Computed values

In the lab, CuAlSe2 (I-42d) shows a volume of 21.54 Å³/atom (diffraction). When chalcopyrite CuAlSe2 is calculated with hybrid DFT (HSE06), the V/N is 21.9 Å^3/atom.
When hexagonal SrPt2Cd3 (P6/mmm) (spin polarization neglected) is calculated with DFT (r2SCAN), the V/N is 22.0 Å^3/atom.
We ran DFT (LDA) on cubic ThBi (Pm-3m) and found that its V/N is 28.8 Å^3/atom.
We ran r2SCAN+rVV10 on cubic CsBaP (F-43m) and found that its V/N is 40.9 Å^3/atom.
We ran DFT (r2SCAN) on TlBiSb (P-6m2) and found that its V/N is 30.6 Å^3/atom.
We ran r2SCAN+rVV10 on orthorhombic NaNbN2 (Pna2_1) and found that its V/N is 15.3 Å^3/atom.
We ran r2SCAN+rVV10 on tetragonal RaB2S4 (I422) and found that its V/N is 22.3 Å^3/atom.
When hexagonal CuZrN2 (P6_3/mmc) is calculated with DFT (r2SCAN), the V/N is 13.8 Å^3/atom.
When LiSnSb (P4/nmm) is calculated with DFT (r2SCAN), the V/N is 24.2 Å^3/atom.
We ran DFT (r2SCAN) on BeGaAlSe4 (I-4) and found that its V/N is 22.4 Å^3/atom.
In the lab, NaBeAs (P63/mmc) shows a volume of 18.85 Å³/atom (diffraction). We ran DFT (r2SCAN) on NaBeAs (P63/mmc) and found that its V/N is 18.7 Å^3/atom.
We ran DFT (r2SCAN) on cubic LiMgIrAl (F-43m) and found that its V/N is 14.4 Å^3/atom.
When NaBiSe2 (Fdd2) is calculated with r2SCAN+rVV10, the V/N is 26.5 Å^3/atom.
We ran DFT (r2SCAN) on tetragonal CaLuPd2 (P4/mmm) and found that its V/N is 20.9 Å^3/atom.
We ran hybrid DFT (HSE06) on HgTaS2 (P-6m2) and found that its V/N is 23.0 Å^3/atom.
We ran r2SCAN+rVV10 on tetragonal KNa2BN2 (I4/mmm) and found that its V/N is 14.9 Å^3/atom.
When Cd2ScSbO6 (R3) is calculated with hybrid DFT (HSE06), the V/N is 12.2 Å^3/atom.
When KNaAu2H6 (P4/m) is calculated with DFT (r2SCAN), the V/N is 14.3 Å^3/atom.
We ran DFT (r2SCAN) on orthorhombic LiNiAs (Pnma) and found that its V/N is 14.7 Å^3/atom.
We ran r2SCAN+rVV10 on orthorhombic Sr2SnSe4 (Ama2) and found that its V/N is 30.1 Å^3/atom.
We ran DFT (r2SCAN) on Ag2TaVO6 (R3) and found that its V/N is 11.6 Å^3/atom.
When cubic LiLu2Al (Fm-3m) is calculated with DFT (r2SCAN), the V/N is 22.3 Å^3/atom.
When monoclinic SrPbSn (C2/m) is calculated with DFT (r2SCAN), the V/N is 33.4 Å^3/atom.
When monoclinic Be2VO3F3 (C2) is calculated with DFT (LDA), the V/N is 12.3 Å^3/atom.
In experiments on Cs2CO3 (P21/c), the volume is 21.21 Å³/atom (diffraction). When monoclinic Cs2CO3 (P2_1/c) is calculated with DFT (r2SCAN), the V/N is 21.2 Å^3/atom.
We ran DFT-PBEsol on Sc2AlO3(BO3) (C2/m) and found that its V/N is 10.8 Å^3/atom.
When orthorhombic La2Rh3Si5 (Ibam) is calculated with DFT (r2SCAN), the V/N is 17.5 Å^3/atom.
When RbOH (Cmc21) is calculated with r2SCAN+rVV10, the V/N is 15.2 Å^3/atom.
When rhombohedral GeSbSe2Br (R3m) is calculated with r2SCAN+rVV10, the V/N is 27.4 Å^3/atom.
We ran r2SCAN+rVV10 on tetragonal Na5Sb4 (I4/mmm) and found that its V/N is 26.5 Å^3/atom.
We ran DFT-PBE on hexagonal CaBi (P6_3/mmc) and found that its V/N is 35.3 Å^3/atom.
We ran DFT (r2SCAN) on Na3WO3N (Pmn21) and found that its V/N is 15.8 Å^3/atom.